Simulation summary

Crystal & Space group & System & Method & Remark & Result & measured \\
\hline
Nb2Si3C5 & I-4m2 & - & HSE06 & - & density of states within about 0.2 eV of the Fermi level 0.162 states/eV per atom & - \\
γ′-trinickel aluminide & - & +1.6% uniaxial strain along [111] & AM05 & doubtful: the run may have ended in a false, metastable or unconverged electronic or spin state & magnetic moment 0.1 μB/atom & unstrained Ni3Al (L12, Pm-3m): saturation moment per atom = 0.0575 μB \\
hcp elemental iron & P63/mmc, #194 & spins up-up-down & WC & - & density of states within about 0.4 eV of the Fermi level 1.240 states/eV per atom; largest spin moment on one atom 0.194 μB & Fe (γ (fcc)): ordered moment = 0.7 μB (for Fe, precipitates in fcc copper, 1.5-4.6 K, neutron diffraction) \\
AgCNSe & Pnnm & - & DD-r²SCANH & - & theoretical band gap 3.9 eV & - \\
parkerite-type Pd3Bi2Se2 & - & -0.75% uniaxial strain along [001] & PET-MAD-S 1.6 (machine-learned potential) & - & energy relative to the unstrained cell 0.115 meV/atom; uniaxial stress, positive in tension -0.236 GPa & - \\
rhombohedral MgNiC2O6 & R-3, #148 & - & r2SCAN & - & elastic constant C44 64.92 GPa; largest spin moment on one atom 1.699 μB; Poisson's ratio (Hill average) 0.261; longitudinal speed of sound in a polycrystal 7.941 km/s; transverse speed of sound in a polycrystal 4.518 km/s; elastic Debye temperature 716.9 K & - \\
rhombohedral Lu6TaO12 & R-3, #148 & - & PBEsol & - & volume 13 Å³/atom & - \\
cubic Sr3NiO4 & Pm-3m, #221 & - & r²SCAN+rVV10 & not the ground state; doubtful & electron effective mass 1.27 m_e & - \\
tetragonal Sr2Ca2AsBiO & I4mm, #107 & +3% biaxial strain in the (110) plane & HSE06+BSE & - & median energy of the optical transitions 3.385 eV & - \\
orthorhombic Sr4TiGeO8 & Cmmm, #65 & on the lattice of Sr4SiGeO8 & MS0 & doubtful & electron effective mass 1.65 m_e & - \\
orthorhombic CaYAg2Ga4 & Amm2, #38 & -4.5% uniaxial strain along [100], other dimensions held & r2SCAN & - & mean distance to the nearest neighbour 2.671 Å; shortest distance from Y to its first shell of neighbours 2.978 Å; longest distance from Y to its first shell of neighbours 3.737 Å & - \\
monoclinic auric chloride & P21/c, #14 & at 1.5 GPa & r²SCAN+D3(BJ) & - & lattice constant a 6.234 Å; lattice constant b 10.72 Å; lattice constant c 6.075 Å; density 5.298 g/cm³; mean distance to the nearest neighbour 2.282 Å; shortest distance from Cl to its first shell of neighbours 2.258 Å & AuCl3 (P21/c): a = 6.57, b = 11.04, c = 6.44 Å (X-ray cell quoted from Acta Cryst. 11, on the paper's own axes); AuCl3 (P21/c) at ambient pressure: density = 4.67 g/cm³ \\
tetragonal indium monobismuthide & P4/nmm, #129 & -3.6% biaxial strain in the (100) plane & MS0 & - & volume 29 Å³/atom & unstrained InBi (P4/nmm): volume = 29.88 Å³/atom (diffraction) \\
tetragonal Nb4O5 & P42/nmc, #137 & - & vdW-DF-cx & - & density of states within about 0.4 eV of the Fermi level 0.320 states/eV per atom & - \\
tetragonal SrAuNiBiSb & P4/nmm, #129 & - & PBEsol & doubtful: two programs disagree under PBEsol & refractive index at 589 nm 2.611 & - \\
La4IrRh3Au2 & Cm & +1.5% uniaxial strain along [100] & r²SCAN+SOC & - & density of states within about 0.2 eV of the Fermi level 0.611 states/eV per atom & - \\
SrHg2Ga2 & P4/nmm & on the lattice of SrAu2Ga2 & r2SCAN & - & density of states within about 0.2 eV of the Fermi level 0.336 states/eV per atom & - \\
MoRuCoAl & Pmmm & - & PBEsol+SOC & - & density of states within about 0.2 eV of the Fermi level 0.629 states/eV per atom; largest spin moment on one atom 1.187 μB; largest orbital moment on one atom, in size 0.042 μB & - \\
rhombohedral ZnMn2TiO6 & R3, #146 & +0.75% biaxial strain in the (0001) plane & r2SCAN & - & volume 10 Å³/atom & - \\
monoclinic Fe2Pt3Ni7 & C2/m, #12 & - & SevenNet-l3i5 (machine-learned potential) & - & formation energy -0.1 eV/atom & - \\
trigonal Ca2SnTe3 & P-3m1, #164 & - & HSE06 & - & electron effective mass 0.23 m_e & - \\
monoclinic tetradecafluoropentacene & P21/c, #14 & -2% biaxial strain in the (010) plane & rVV10 & - & theoretical smallest direct gap 0.509 eV & C22F14 (P21/c): optical gap = 1.78 eV (film, spectroscopic ellipsometry) \\
Sc6Cu4AlIn & Fmmm & - & r2SCAN & - & volume 18 Å³/atom & - \\
monoclinic Si2Te5 & C2/m, #12 & - & PET-MAD-S 1.6 (machine-learned potential) & without LO-TO splitting & highest zone-center phonon 341 cm-1 & - \\
orthorhombic ordered Al0.625Ga0.375N & C222, #21 & +0.75% uniaxial strain along [100] & PET-MAD-S 1.6 (machine-learned potential) & - & volume 9 Å³/atom & - \\
orthorhombic Zn3STe2 & C222, #21 & -1.5% biaxial strain in the (001) plane & HSEsol & - & theoretical band gap 1.1 eV & - \\
triclinic C18H10Te4 & P-1, #2 & at 4.5 GPa & r²SCAN+D3(BJ) & doubtful: two programs disagree under rVV10 & lattice constant b 6.974 Å & - \\
monoclinic AgP2VS6 & P2/c, #13 & - & r²SCAN+D3(BJ) & - & volume 20 Å³/atom & volume = 20.47 Å³/atom (diffraction) \\
trigonal Cd5PbS3Se3 & P3m1, #156 & - & r2SCAN & - & formation energy -0.7 eV/atom & - \\
Eu2H3Br & P-3m1 & - & SevenNet-0 (machine-learned potential) & - & volume 17 Å³/atom & - \\
tetragonal Y2CuAl & P4/mmm, #123 & - & PBEsol & - & elastic Debye temperature 327.0 K & - \\
hexagonal ZrRuSi & P-62m, #189 & - & r2SCAN & - & volume 16 Å³/atom & volume = 15.78 Å³/atom (diffraction) \\